formula, space group, system, theory, remark, result, observed
GeSb2Te4, -, sheet, PBEsol, -, hole conductivity effective mass (directional harmonic mean) 0.228 m_e, -
Hf2PbSrO6, "Imm2, #44", -1.5% biaxial strain in the (100) plane, r2SCAN, -, median optical transition energy E_med 7.681 eV; ΔE vs. the undeformed cell 7.302 meV per atom; average in-plane stress (σxx + σyy)/2 (tensile > 0) -5.615 GPa, -
anorpiment (As2S3), P-1, at 0.5 GPa, PET-OMAD-S+D3(BJ) (machine-learned potential), -, atomic volume 20.8 Å^3/atom, As2S3 (P-1) at ambient pressure: volume 24.42 Å³/atom (diffraction)
WMo3S4Se2Te2, P3m1, P3m1 order with 8% unlike pairs, r2SCAN+rVV10, doubtful: it includes the strain energy of another functional's geometry, total energy with respect to the P3m1 configuration with 0% unlike-atom pairs -0.898 meV per atom, -
SnSr2S3, "C2/m, #12", -, r2SCAN, -, me* 0.44 m_e, -
BiNp, "Fm-3m, #225", -, MACE-MPA-0 (machine-learned potential), doubtful: the cell is unstable against strain in DFT, longitudinal sound velocity vl (polycrystalline) 2.818 km/s; polycrystalline shear wave velocity 1.605 km/s; θD from elastic constants 166.1 K, -
ZrNbSi2Bi2, "P4mm, #99", +1.2% uniaxial strain along [001], PBEsol, doubtful, density of states within about 0.2 eV of the Fermi energy 0.290 states/eV per atom, -
CrLiTe2, "P-3m1, #164", spins up-up-down, r2SCAN+SOC, -, maximum local spin moment 3.288 Bohr magnetons; highest atom-resolved orbital moment mL in absolute value 0.030 Bohr magnetons; total energy with respect to the solution started from parallel spins -1.494 meV per Cr atom, "CrLiTe2 (P-3m1): ordered moment 3.09 μB (for Cr, 1.8 K, neutron powder diffraction)"
Mn3FeGe2F12, C2, -, r2SCAN+rVV10, -, E_f -2.50 eV atom⁻¹, -
C6HBr2N3O6, "C2, #5", at 4.5 GPa, HSE06+D3(BJ), -, theoretical minimum direct band gap 3.259 eV, -
NpAs2, "Cmce, #64", -, r2SCAN, -, atomic volume 22.6 Å^3/atom, NpAs2 (P4/nmm): volume 20.95 Å³/atom (diffraction)
Al8N4AsP3, "Cm, #8", "+2.25% uniaxial strain along [010], other dimensions held", HSE06, -, theoretical energy gap 0.82 eV, -
Zr3O, R-3c, -, SevenNet-0 (machine-learned potential), -, atomic volume 18.3 Å^3/atom, volume 17.83 Å³/atom (diffraction)
wurtzite HgS, "P6_3mc, #186", -, PBE0, -, theoretical energy gap 1.07 eV, HgS (P3121): band gap 2.1 eV (red form)
In4AuCoLa12, "P-62m, #189", -, PET-OMat-S (machine-learned potential), -, GH 14.16 GPa; E_VRH 37.62 GPa; second-order elastic constant C11 57.80 GPa; second-order elastic constant C12 25.91 GPa; second-order elastic constant C13 30.14 GPa; second-order elastic constant C33 43.31 GPa, -
Ti7Te, Fm-3m, -, r2SCAN, -, atomic volume 17.5 Å^3/atom, -
GaHg2PtGd4, "Pmmm, #47", -, r2SCAN, -, magnetic moment 3.69 μB/atom, -
WO3, "Pbcn, #60", -3% biaxial strain in the (001) plane, PBEsol, doubtful, hole conductivity effective mass (directional harmonic mean) 1.988 m_e, -
PdCaF5, "Immm, #71", -, LDA, -, density of states within about 0.2 eV of the Fermi energy 0.242 states/eV per atom, -
GaInCu2O4, "R-3m, #166", -, optB88-vdW, doubtful, hole conductivity effective mass (directional harmonic mean) 1.438 m_e, -
As2SSe2, R-3m, +1.2% uniaxial strain along [11-20], r2SCAN+D3(BJ), -, me* 0.15 m_e, -
C2H7N3Se2, "P-1, #2", -, rVV10, -, E_f 0.01 eV atom⁻¹, -
VNi2AgS4, "P-42m, #111", +2% biaxial strain in the (001) plane, r2SCAN, -, magnetic moment 0.25 μB/atom, -
PdPt3In4, Im-3m, "+1.5% uniaxial strain along [110], other dimensions held", PBEsol, -, theoretical energy gap 0.00 eV, -
AgLaCaSSe2, "Cmcm, #63", -, PET-MAD-S 1.6 (machine-learned potential), -, GH 14.36 GPa; E_VRH 39.33 GPa; Poisson's ratio (Voigt–Reuss–Hill average) 0.370; longitudinal sound velocity vl (polycrystalline) 3.651 km/s; polycrystalline shear wave velocity 1.659 km/s; θD from elastic constants 189.7 K, -
GaZnRuIr, "F-43m, #216", -, CHGNet 0.3.0 (machine-learned potential), -, atomic volume 13.9 Å^3/atom, -
Mn2Ge, P63/mmc, -1% uniaxial strain along [0001], PBEsol, -, density of states within about 0.2 eV of the Fermi energy 0.954 states/eV per atom; spin polarization around the Fermi energy -17.41 %; maximum local spin moment 2.117 Bohr magnetons; ΔE vs. the undeformed cell 1.381 meV per atom; stress along the uniaxial loading direction (positive for tension) -3.541 GPa, -
VCoO4, "Cmmm, #65", -, PBEsol, doubtful, density of states within about 0.2 eV of the Fermi energy 0.509 states/eV per atom, -
HgGeO3, R-3c, -, optB86b-vdW, doubtful: the gap is so narrow that the bands may be crossed or inverted, theoretical energy gap 0.04 eV, -
Pb2La4O, "I4/mmm, #139", -3.6% uniaxial strain along [100], vdW-DF-cx, -, density of states within about 0.2 eV of the Fermi energy 1.135 states/eV per atom, -
Co3PdNi2, P2/m, -, r2SCAN, -, magnetic moment 1.26 μB/atom, -
CdI2-type HfSe2, -, +4.5% uniaxial strain along [1-100], HLE17, -, hole conductivity effective mass (directional harmonic mean) 0.316 m_e, -